In experiments on Zr3N4 (Pnma), a = 9.729 Å (X-ray powder diffraction refinement, on the paper's own axes). In experiments on Zr3N4 (phase not stated), the density is 5.9 g/cm³.
Task: estimate the PBEsol result for Zr3N4 in Pnma.
Answer: lattice constant a 9.660 Å, lattice constant b 3.266 Å, lattice constant c 10.77 Å, density 6.445 g/cm³ and mean distance to the nearest neighbour 2.120 Å

Task: estimate the r2SCAN+D3(BJ) result for Mo₃PtS₇Te in Pm, monoclinic (uniaxial [100] strain of +1.2%).
Answer: lattice constant a 5.718 Å, lattice constant b 3.305 Å, lattice constant c 12.73 Å, density 5.794 g/cm³, mean distance to the nearest neighbour 2.406 Å and shortest distance from Te to its first shell of neighbours 2.716 Å

Task: estimate the r²SCAN result for MnMo₂TiV₄ in Pmmn, orthorhombic (-2.4% equibiaxial strain in (001)).
Answer: lattice constant a 2.945 Å, lattice constant b 4.277 Å, lattice constant c 17.27 Å, density 7.610 g/cm³, mean distance to the nearest neighbour 2.543 Å and shortest distance from Ti to its first shell of neighbours 2.597 Å

Task: estimate the r²SCAN result for AlB₄Ti in P6/mmm, hexagonal.
Answer: lattice constant a 3.002 Å, lattice constant c 13.06 Å, density 3.848 g/cm³, mean distance to the nearest neighbour 1.939 Å, shortest distance from B to its first shell of neighbours 1.733 Å and longest distance from B to its first shell of neighbours 1.733 Å

Q: What does r2SCAN+rVV10 give for Mo2VSe2Te4 in P3m1 (-1% biaxial strain in the (0001) plane)?
A: The lattice constant a is 3.447 Å, the lattice constant c is 21.36 Å, the density is 6.882 g/cm³, the mean distance to the nearest neighbour is 2.647 Å, the shortest distance from Mo to its first shell of neighbours is 2.707 Å and the longest distance from Mo to its first shell of neighbours is 2.709 Å.

As measured, unstrained Nb2O5 (M, I4/mmm) has a = 20.44, c = 3.832 Å (X-ray powder diffraction) and a density of 4.4 g/cm³ (X-ray density).
Q: What does HSE06 give for M-Nb2O5 in I4/mmm (-2% uniaxial strain along [110])?
A: The lattice constant a is 20.22 Å, the lattice constant c is 3.807 Å, the density is 4.540 g/cm³, the mean distance to the nearest neighbour is 1.843 Å, the shortest distance from O to its first shell of neighbours is 1.749 Å and the longest distance from O to its first shell of neighbours is 2.014 Å.

Task: estimate the r²SCAN result for Cu3AgAl3 in P1 (P1 order with 50% unlike pairs).
Answer: lattice constant a 4.620 Å, lattice constant b 4.654 Å, lattice constant c 4.695 Å, density 6.563 g/cm³ and mean distance to the nearest neighbour 2.570 Å

Q: What does r2SCAN+D3(BJ) give for Ta3MoSe8 in Imm2?
A: The lattice constant a is 3.417 Å, the lattice constant b is 25.82 Å, the lattice constant c is 5.927 Å, the density is 8.067 g/cm³, the mean distance to the nearest neighbour is 2.571 Å and the shortest distance from Mo to its first shell of neighbours is 2.553 Å.

Task: estimate the PBEsol result for Co4Ni in Immm (+1% biaxial strain in the (100) plane).
Answer: lattice constant a 2.421 Å, lattice constant b 3.520 Å, lattice constant c 12.32 Å, density 9.312 g/cm³, mean distance to the nearest neighbour 2.421 Å and shortest distance from Ni to its first shell of neighbours 2.421 Å

Experiment gives BaFe4O7 (P63/m) a = 5.16, c = 13.811 Å (diffraction).
Task: estimate the HSE06 result for BaFe4O7 in P63/m (remark: not the ground state).
Answer: lattice constant a 5.190 Å, lattice constant c 13.83 Å, density 4.865 g/cm³, mean distance to the nearest neighbour 1.981 Å, shortest distance from Fe to its first shell of neighbours 1.870 Å and longest distance from Fe to its first shell of neighbours 2.069 Å

Task: estimate the PBEsol result for K2NaTa3O9 in P-3m1.
Answer: lattice constant a 5.625 Å, lattice constant c 6.885 Å, density 6.936 g/cm³ and mean distance to the nearest neighbour 2.151 Å

Q: What does r²SCAN give for Ag₄AlLa₅ in P4/mmm, tetragonal?
A: The lattice constant a is 3.792 Å, the lattice constant c is 19.27 Å, the density is 6.911 g/cm³ and the mean distance to the nearest neighbour is 3.295 Å.

Measurements on ZnS (wurtzite, P63mc) at ambient pressure find a density of 4.09 g/cm³ (natural mineral).
Q: What does HSE06 give for ZnS in P3m1 (at 6 GPa)?
A: The lattice constant a is 3.749 Å, the lattice constant c is 67.36 Å, the density is 4.342 g/cm³, the mean distance to the nearest neighbour is 2.296 Å, the shortest distance from S to its first shell of neighbours is 2.295 Å and the longest distance from S to its first shell of neighbours is 2.299 Å.

Q: What does HSE06+D3 give for AsBrC in R3m, rhombohedral (-0.5% equibiaxial strain in (0001))?
A: The lattice constant a is 6.950 Å, the lattice constant c is 7.197 Å, the density is 2.761 g/cm³, the mean distance to the nearest neighbour is 1.698 Å, the shortest distance from As to its first shell of neighbours is 1.656 Å and the longest distance from As to its first shell of neighbours is 1.656 Å.

Experiment gives C3H6Cl6Si3 (P-1) a = 6.269, b = 8.241, c = 12.869 Å (single crystal, 293 K, single-crystal X-ray diffraction, on the paper's own axes).
Q: What does r2SCAN+D3(BJ) give for C₃H₆Cl₆Si₃ in P1̄, triclinic (at a pressure of 1 GPa)?
A: The lattice constant a is 6.073 Å, the lattice constant b is 7.893 Å, the lattice constant c is 12.27 Å, the density is 2.028 g/cm³, the mean distance to the nearest neighbour is 1.538 Å and the shortest distance from Si to its first shell of neighbours is 1.846 Å.

Task: estimate the PBEsol result for Co2PtGaGe in Amm2 (at 6 GPa).
Answer: lattice constant a 4.923 Å, lattice constant b 4.083 Å, lattice constant c 7.016 Å, density 10.72 g/cm³, mean distance to the nearest neighbour 2.339 Å and mean distance from the Ga site to its 7 nearest neighbours 2.543 Å

Experimentally, CuNd2O4 (CuNd2O4 type (T'), I4/mmm) at ambient pressure has a = 3.941, c = 12.163 Å. Experimentally, CuNd2O4 (tetragonal, I4/mmm) at ambient pressure has a density of 7.3 g/cm³.
Task: estimate the PBEsol result for CuNd₂O₄ in I4/mmm, tetragonal (at a pressure of 3 GPa).
Answer: lattice constant a 3.876 Å, lattice constant c 11.64 Å, density 7.901 g/cm³, mean distance to the nearest neighbour 2.138 Å, shortest distance from O to its first shell of neighbours 1.938 Å and longest distance from O to its first shell of neighbours 2.287 Å

Q: What does PBEsol give for SeSnTe in C2/m, monoclinic (+1% equibiaxial strain in (100))?
A: The lattice constant a is 12.91 Å, the lattice constant b is 4.100 Å, the lattice constant c is 7.156 Å, the density is 6.550 g/cm³, the mean distance to the nearest neighbour is 2.856 Å and the shortest distance from Te to its first shell of neighbours is 2.967 Å.

Q: What does r²SCAN give for CoPd₅ in Cmmm, orthorhombic (at a pressure of 7.5 GPa)?
A: The lattice constant a is 3.804 Å, the lattice constant b is 11.49 Å, the lattice constant c is 3.831 Å, the density is 11.72 g/cm³, the mean distance to the nearest neighbour is 2.668 Å and the shortest distance from Co to its first shell of neighbours is 2.661 Å.

Task: estimate the r²SCAN result for V5Ru2Fe in I4/mmm (+2% uniaxial strain along [001]).
Answer: lattice constant a 4.135 Å, lattice constant c 12.06 Å, density 8.254 g/cm³, mean distance to the nearest neighbour 2.536 Å, shortest distance from V to its first shell of neighbours 2.519 Å and longest distance from V to its first shell of neighbours 3.155 Å

Task: estimate the r²SCAN result for Au₄Ba₂GaZn₃ in P4̄m2, tetragonal.
Answer: lattice constant a 4.742 Å, lattice constant c 10.11 Å, density 9.699 g/cm³ and mean distance to the nearest neighbour 2.808 Å

Task: estimate the r²SCAN result for Ag₇Zn₃ in C2/m, monoclinic (-1% equibiaxial strain in (001)).
Answer: lattice constant a 9.455 Å, lattice constant b 2.854 Å, lattice constant c 12.23 Å, density 9.741 g/cm³, mean distance to the nearest neighbour 2.760 Å and shortest distance from Ag to its first shell of neighbours 2.711 Å

Task: estimate the HSE06+D3 result for Ga₆S₃Se₂Te in P3m1, trigonal (uniaxial [11̄00] strain of +1.5%).
Answer: lattice constant a 3.766 Å, lattice constant c 24.23 Å, density 4.506 g/cm³, mean distance to the nearest neighbour 2.420 Å, shortest distance from Te to its first shell of neighbours 2.579 Å and longest distance from Te to its first shell of neighbours 2.583 Å

Experimentally, C4F2O2Tl (P-1) has a = 3.718, b = 6.76, c = 10.202 Å (293 K, X-ray diffraction, on the paper's own axes).
Q: What does r²SCAN give for C₄F₂O₂Tl in P1̄, triclinic?
A: The lattice constant a is 3.655 Å, the lattice constant b is 6.783 Å, the lattice constant c is 10.16 Å, the density is 4.463 g/cm³, the mean distance to the nearest neighbour is 1.483 Å and the shortest distance from Tl to its first shell of neighbours is 2.780 Å.

Q: What does HSE06 give for Hg₄Mg₂PbSe₇ in R3m, rhombohedral?
A: The lattice constant a is 4.345 Å, the lattice constant c is 76.69 Å, the density is 6.400 g/cm³, the mean distance to the nearest neighbour is 2.655 Å, the shortest distance from Pb to its first shell of neighbours is 2.882 Å and the longest distance from Pb to its first shell of neighbours is 3.146 Å.

Task: estimate the HSE06 result for CaP₂SrZn in Cmc2₁, orthorhombic (-3% equibiaxial strain in (001)).
Answer: lattice constant a 4.032 Å, lattice constant b 15.72 Å, lattice constant c 7.205 Å, density 3.709 g/cm³, mean distance to the nearest neighbour 2.622 Å and shortest distance from P to its first shell of neighbours 2.397 Å

Experiment gives F3MnTl (Pm-3m) a = 4.25 Å (perovskite) and a density of 6.79 g/cm³ (cubic perovskite).
Q: What does PBEsol give for cubic perovskite F₃MnTl?
A: The lattice constant a is 4.207 Å, the density is 7.056 g/cm³, the mean distance to the nearest neighbour is 2.278 Å, the shortest distance from Tl to its first shell of neighbours is 2.975 Å and the longest distance from Tl to its first shell of neighbours is 2.975 Å.

Task: estimate the PBEsol result for FeCo2B in Pnma.
Answer: lattice constant a 5.198 Å, lattice constant b 6.485 Å, lattice constant c 4.348 Å, density 8.363 g/cm³ and mean distance to the nearest neighbour 2.035 Å

Q: What does r²SCAN give for NiPd₂Sn₄ in R3̄m, rhombohedral (uniaxial [11̄00] strain of +4.5%)?
A: The lattice constant a is 4.328 Å, the density is 8.666 g/cm³, the mean distance to the nearest neighbour is 2.640 Å and the mean transverse strain is -1.674 %.

Q: What does r²SCAN give for CdI₄Ti₂ in C2/m, monoclinic (-0.8% equibiaxial strain in (001))?
A: The lattice constant a is 19.81 Å, the lattice constant b is 3.705 Å, the lattice constant c is 6.694 Å, the density is 4.841 g/cm³, the mean distance to the nearest neighbour is 2.925 Å and the shortest distance from Cd to its first shell of neighbours is 3.705 Å.

Task: estimate the r²SCAN result for Pb₄S₃Se₂Sn in I4/mmm, tetragonal (at a pressure of 1 GPa).
Answer: lattice constant a 4.243 Å, lattice constant c 29.95 Å, density 7.400 g/cm³ and mean distance to the nearest neighbour 2.949 Å

Task: estimate the r2SCAN+rVV10 result for Mo₂SeTe₇W₂ in Cm, monoclinic (+1% equibiaxial strain in (100)).
Answer: lattice constant a 28.79 Å, lattice constant b 3.549 Å, lattice constant c 6.150 Å, density 8.287 g/cm³, mean distance to the nearest neighbour 2.686 Å and shortest distance from W to its first shell of neighbours 2.567 Å